DFT results

Within PBE0@PBE, SnGe3O8 (space group C2/m) is found to have a computed band gap Eg of 3.9 eV.

A neutral aluminum antisite on the indium site in ordered In0.25Ga0.25Al0.5N (space group P-42m) (32-atom supercell, elemental reference states) was studied in revPBE (remark: doubtful: it includes the strain energy of another functional's geometry), where its energy of formation equals -3.3 eV.

Within DFT (PBE), the (11-20) surface plane of PbSiGe2 (space group R3m) (slab thickness = 8.5 Å) is found to have an average nearest-neighbour interatomic distance of 2.513 Å, a geometric slab thickness excluding atomic radii of 7.690 Å and a minimum nearest-neighbour distance of 2.418 Å.

The (110) surface plane of periclase (MgO) (slab thickness = 6.0 Å) was studied in MS2, where its VBM depth below vacuum equals 4.8 eV. Experimentally, MgO (Fm-3m) has an ionisation energy of 6.7 eV (MIES).

Within hybrid DFT (HSE06), the (001) surface plane of monoclinic ZrO2 (slab thickness = 5.3 Å) (remark: doubtful: a label or description may not fit the structure that was computed) is found to have a VBM depth below vacuum of 8.1 eV.

Within PBE+D3, the (010) surface of InGaPAs (space group Cm) (10.3 Å film) (remark: doubtful: it includes the strain energy of another functional's geometry) is found to have a γ_surf of 0.6 J m-2.

Within r2SCAN+rVV10, FeBiLaScO6 (space group R3) (remark: not the ground state) is found to have a net magnetic moment μ of 0.5 Bohr magnetons per atom.

Within DFT (r2SCAN), the (10-10) surface plane of wurtzite HgS (slab thickness = 10.8 Å) is found to have a γ_surf of 0.2 J m-2.

Within GFN1-xTB (tight binding), P substituting for S (site 4 of 7) in W4S7Se (space group Cm) (1 in 14) is found to have a computed largest energy gap near the Fermi level of 0.956 eV and a computed highest occupied to lowest unoccupied eigenvalue gap of 0.000 eV.

Within DFT (PBEsol), Cr3B4 (space group Immm) is found to have a mean atomic volume of 8 Å^3/atom. Experimentally, it has a volume of 8.20 Å³/atom (diffraction).

Within DFT (PBEsol), ZrMgSb2 (space group R-3m) is found to have a length of lattice vector a of 4.039 Å, a lattice parameter c of 21.25 Å, a ρ_calc of 5.959 g/cc, an average nearest-neighbour interatomic distance of 2.922 Å and a minimum nearest-neighbour distance of 2.915 Å.

A two-dimensional crystal of Sb2SeTe2 (space group R-3m) (number of layers: 3) was studied in DFT-LDA, where its cleavage energy Ecl equals 0.4 J m-2.

Within DFT (r2SCAN), the (110) surface of TlBi (space group F-43m) (14.5 Å film) is found to have a workfunction of 4.3 eV.

Within DFT (r2SCAN), a neutral beryllium antisite on the magnesium site in MgBeO2 (space group P3m1) (periodic cell with 36 atoms) is found to have a computed largest energy gap near the Fermi level of 5.154 eV and a computed highest occupied to lowest unoccupied eigenvalue gap of 5.154 eV.

Within PET-OMAD-S (machine-learned potential), Zn substituting for Al in Ti4InAlC2 (space group P-6m2) (1 in 4) is found to have an energy of substitution of 0.6 eV.

Within DFT (PBE), ordered SnS1.25Te0.75 (space group R3m) is found to have a ΔHf of -0.2 eV per atom.